Compound  Symmetry  Case  Functional  Remark  Result  measured
Zr₂EuCaO₆  Pmc2₁  -  r²SCAN+U, with Eu²⁺ and U = 5 eV  -  position of the lowest unoccupied 4f level (r2SCAN+U) 13.3 eV; uppermost filled 4f level position calculated with r2SCAN + Hubbard U 2.5 eV  -
3R-NbSe2  R3m  -  vdW-DF-cx  -  theoretical E_g (freestanding monolayer) 0.00 eV  -
WTaCo₂O₈  P2  -  r²SCAN+U  -  magnetic moment per atom 0.00 Bohr magnetons per atom  -
CuSr₂O₃  Immm  -  r²SCAN+rVV10  -  magnetic moment per atom 0.00 Bohr magnetons per atom  -
L12 In₃Tm  -  -  DFT (PBE)  4f levels left out  theoretical E_g 0.00 eV  band gap 0 eV (metallic, no gap)
FeNaAsO₄  P1  -  r²SCAN+U  -  magnetic moment per atom 0.00 Bohr magnetons per atom  -
BiLuCl₆  Amm2  -  r²SCAN+rVV10  -  ρ_calc 5.18 g/cm³; energy of cohesion 3.78 eV per atom  -
RbCdN₃O₆  R3  -  DFT (r2SCAN)  -  mean atomic volume 14.0 Å3/atom  volume 14.11 Å³/atom (diffraction)
NbNaS₃  R3̄  -  r²SCAN+rVV10  -  ρ_calc 3.16 g/cm³; signed distance to the hull of all other phases (positive above) 51 meV/atom; energy of cohesion 4.59 eV per atom  -
LiIrSi  Pnma  -  DFT (r2SCAN)  -  ρ_calc 8.54 g/cm³; energy of cohesion 5.17 eV per atom; Fermi-level density of states 0.26 per eV per atom  -
Li6CoOF6  I4/mmm  -  r²SCAN+U  -  E_form -2.88 eV per atom  -
barite-type BeBaF₄  -  -  PBE0  -  theoretical lowest direct bandgap 10.73 eV; ρ_calc 4.41 g/cm³  -
GdSI  Pmmn  -  r²SCAN+D3  -  ρ_calc 4.99 g/cm³; signed distance to the hull of all other phases (positive above) 13 meV/atom  GdSI (hexagonal, P-6): density 4.98 g/cm³ (X-ray density)
HBO2  P32  -  r²SCAN+rVV10  -  mean atomic volume 6.6 Å3/atom  HBO2 (P21/c): volume 8.79 Å³/atom (183 K, diffraction)
BiAgCs₂I₆  P3̄m1  -  r²SCAN+rVV10  -  ρ_calc 5.24 g/cm³; signed distance to the hull of all other phases (positive above) 7 meV/atom; energy of cohesion 2.60 eV per atom  -
TlI  I4/m  -  DFT (r2SCAN)  -  ρ_calc 4.97 g/cm³; signed distance to the hull of all other phases (positive above) 85 meV/atom; energy of cohesion 2.34 eV per atom  TlI (Cmcm): density 7.09 g/cm³ (288 to 298 K), cohesive energy 425 kJ/mol (heats of formation)
CsCdAuS2  Cmme  -  r²SCAN+rVV10  -  mean atomic volume 27.6 Å3/atom  volume 27.93 Å³/atom (diffraction)
VKTe₂  P3̄m1  -  r²SCAN+rVV10  -  theoretical E_g 0.00 eV  -
HfCdS₃  R3̄  -  hybrid DFT (HSE06)  -  theoretical E_g 2.52 eV  -
PbRb₂Cl₄  I4/mmm  -  r²SCAN+rVV10  -  magnetic moment per atom 0.00 Bohr magnetons per atom  -
CsCl-type TmAu  Pm-3m  -  DFT (PBE)  -  ρ_calc 13.56 g/cm³; signed distance to the hull of all other phases (positive above) 16 meV/atom; Fermi-level density of states 0.48 per eV per atom  -
RbYO2  R-3m  -  derived from G0W0 with the Bethe-Salpeter equation (from r²SCAN)  -  theoretical absolute deviation of the optical gap from 5.2 eV 0.22 eV  -
GaBaGe  P6̄m2  -  r²SCAN+rVV10  -  ρ_calc 5.68 g/cm³; signed distance to the hull of all other phases (positive above) 8 meV/atom; energy of cohesion 3.76 eV per atom; Fermi-level density of states 0.41 per eV per atom  -
K2BaSn4  I4/mcm  -  DFT (PBE)  -  magnetic moment per atom 0.00 Bohr magnetons per atom  -
FeCaOS  P6₃mc  -  PBEsol+U+V  -  PBEsol+U+V d-orbital weight at the VBM 23 %; mean U_LR 7.14 eV; mean extended Hubbard parameter V for metal–ligand pairs (linear response) 0.93 eV  -
YbSbO₄  I4₁/amd  -  DFT (r2SCAN)  -  ρ_calc 6.99 g/cm³; signed distance to the hull of all other phases (positive above) 215 meV/atom; energy of cohesion 4.88 eV per atom  -
NiLiGe₂  Cmcm  -  DFT (PBE)  -  mean atomic volume 15.1 Å3/atom  -
LiB3O5  P21  -  DFT (r2SCAN)  -  mean atomic volume 7.2 Å3/atom  LiB3O5 (Pna21): volume 9.02 Å³/atom (148 K, diffraction)
AlSb₂S₄Br  C2/m  -  r²SCAN+D4  -  mean atomic volume 23.2 Å3/atom  -
NaVF6  Fm-3m  element: K  r²SCAN+U  -  mean binding energy of potassium in the interstices 4.68 eV per atom; average potassium insertion voltage 4.68 V; ΔV/V_0 on K insertion 3.0 %; energy above the convex hull of competing phases when fully loaded with potassium 14 meV/atom; magnitude of the volume change per added K atom 4.1 Å³  -
VMn2Ru4Sn  P4/mmm  -  DFT (r2SCAN)  -  ρ_calc 9.98 g/cm³; signed distance to the hull of all other phases (positive above) 6 meV/atom; energy of cohesion 5.19 eV per atom; Fermi-level density of states 0.61 per eV per atom  -
CuScGd₂  I4/mmm  -  DFT (PBE)  -  max. atomic moment 7.24 Bohr magnetons; net magnetization 0.00 T; absolute spin polarisation at the Fermi level 0.0 %; energy gain of the FM state over the most stable alternative spin configuration -24 meV per magnetic atom  -